C8H12O4 (P-1): theory against experiment

Volume. Experiment gives 8.83 Å³/atom (296 K, diffraction). Calculations give 7.728 Å³/atom with PET-OMAD-S+D3(BJ) (machine-learned potential), 7.919 Å³/atom with rVV10, 7.998 Å³/atom with r2SCAN+D3(BJ)-ATM, 7.866 Å³/atom with vdW-DF3-opt2, 8.107 Å³/atom with vdW-DF-cx, 7.995 Å³/atom with HSE06+D3, 8.941 Å³/atom with BEEF-vdW, 7.945 Å³/atom with PET-OMat-S+D3(BJ) (machine-learned potential), 7.911 Å³/atom with r2SCAN+D3(BJ), 7.565 Å³/atom with PBEsol+D3(BJ), 7.82 Å³/atom with r2SCAN+rVV10 and 8.15 Å³/atom with HSE06+D3(BJ).